DFT results

At the MACE-MPA-0 (machine-learned potential) level, orthorhombic Pb3SnZr2O9 [Cmmm, no. 65] (at 12 GPa) shows a volume per atom of 13.7 A^3/atom.
At the LDA level, hexagonal Ti2Sn [P63/mmc, no. 194] (remark: doubtful: it includes the strain energy of another functional's geometry) shows a formation enthalpy of -0.42 eV/atom.
According to PET-MAD-S 1.6+D3(BJ) (machine-learned potential), rhombohedral BiSbSeTe2 [R3m, no. 160] has a wavenumber of the lowest-lying optical phonon at the Brillouin zone centre (negative if imaginary) of 40.20 cm⁻¹.
According to PBE, orthorhombic GaInPSb [Pmm2, no. 25] ((001)-plane biaxial strain: -1%) has a wavenumber of the lowest-lying optical phonon at the Brillouin zone centre (negative if imaginary) of 53.39 cm⁻¹.
At the LDA level, rhombohedral BiNiO3 [R3c, no. 161] (ferromagnetically ordered) (remark: doubtful) shows a magnetization M of 0.07 μB/atom.
According to PBE, tetragonal Mn6SnGeC2 [P4/mmm, no. 123] has a magnetization M of 0.63 μB/atom. Measurements on MnSn0.166667Ge0.166667C0.333333 (alloy, Pm-3m) find a saturation moment per atom of 0.144 μB (1.8 K, isothermal magnetization M(H)).
According to LDA, rock-salt ScSb (+2% [001] uniaxial strain, lateral dimensions fixed) (remark: without LO-TO splitting) has a highest phonon wavenumber at q = 0 (without LO–TO splitting) of 228 cm⁻¹.
According to PBE, tetragonal Sr2HfSnO6 [I4/m, no. 87] has a computed lowest direct bandgap of 4.293 eV.